Computed values

SnCdS2 in #123; DFT-PBEsol; ΔHf -0.48 eV per atom
CoFe in #11; optB88-vdW (remark: doubtful: it includes the strain energy of another functional's geometry); ΔHf 0.02 eV per atom
CuAl2O4 spinel; DFT-PBE (remark: not the ground state; doubtful: it includes the strain energy of another functional's geometry); ΔHf -2.25 eV per atom; vs expt.: formation enthalpy = -1824 kJ/mol (powder, DSC of the reaction with CO)
W3MoGeSi7 in #8; r²SCAN+rVV10 (remark: doubtful: it includes the strain energy of another functional's geometry); ΔHf -0.31 eV per atom
TiO2 in #152; SevenNet-l3i5 (machine-learned potential); ΔHf -3.01 eV per atom; vs expt.: TiO2 (TiO2 type): formation enthalpy = -945 kJ/mol
Mn2NiO3 in #164; DFT-r2SCAN; ΔHf -1.64 eV per atom
ScMn6Sn6 in #191; DFT-r2SCAN (remark: doubtful: it includes the strain energy of another functional's geometry); ΔHf -0.15 eV per atom
Al3NAs2 in #156; DFT-PBE; ΔHf -0.40 eV per atom
Zn5S3Te2 in #119; PET-OMat-S (machine-learned potential); ΔHf -0.63 eV per atom
Ru4Ge3Si in R3; DFT-r2SCAN; ΔHf -0.36 eV per atom
Ta3Nb2C5 in C2/m; PET-OMat-S (machine-learned potential); ΔHf -0.60 eV per atom
Fe2IrB2 in #58; DFT-PBE; ΔHf -0.29 eV per atom
NiZrO3 in R-3; PBE+U; ΔHf -2.75 eV per atom
NiSnSb2 in #160; PET-OMat-S (machine-learned potential); ΔHf 0.09 eV per atom
TaMoS4 in P-6m2; SCAN (remark: doubtful: it includes the strain energy of another functional's geometry); ΔHf -1.03 eV per atom
Ru2P in #189; DFT-PBE (remark: doubtful: it includes the strain energy of another functional's geometry); ΔHf -0.33 eV per atom
Mn5O8 in #12; DFT-PBEsol; ΔHf -1.74 eV per atom
ZrTi2NbSi8 in #25; DFT (LDA); ΔHf -0.67 eV per atom
Y2AuAlSe5 in #156; DFT-PBEsol (remark: doubtful: it includes the strain energy of another functional's geometry); ΔHf -1.12 eV per atom
CdHg4S5 in #160; DFT-PBEsol; ΔHf -0.27 eV per atom
Al2InGaO6 in #187; MACE-MPA-0+D3(BJ) (machine-learned potential); ΔHf -2.21 eV per atom
Sr2TiFeO6 in #123; r²SCAN+rVV10; ΔHf -2.93 eV per atom
Mg4CdO5 in Immm; DFT (LDA); ΔHf -2.65 eV per atom
ScPb2TaO6 in #38; MACE-MPA-0 (machine-learned potential); ΔHf -2.51 eV per atom
CdZnTe2 in P3m1; DFT-PBE; ΔHf -0.44 eV per atom
IrCuHg2 in #123; DFT-PBE; ΔHf 0.40 eV per atom
PbHgZn3S5 in R3m; DFT-PBEsol; ΔHf -0.53 eV per atom
Nb5Te4 in #87; r²SCAN+rVV10 (remark: doubtful: it includes the strain energy of another functional's geometry); ΔHf -0.45 eV per atom
Zr2GeSiO8 in #82; DFT-PBEsol (remark: doubtful: it includes the strain energy of another functional's geometry); ΔHf -2.94 eV per atom
GaSb in #225; RPBE; ΔHf 0.05 eV per atom; vs expt.: GaSb (zincblende, F-43m): formation enthalpy = -44 kJ/mol (298 K)
TiTaNi4 in #216; rSCAN (remark: doubtful: it includes the strain energy of another functional's geometry); ΔHf -0.27 eV per atom
Sc3AlO6 in #146; DFT-PBEsol; ΔHf -3.46 eV per atom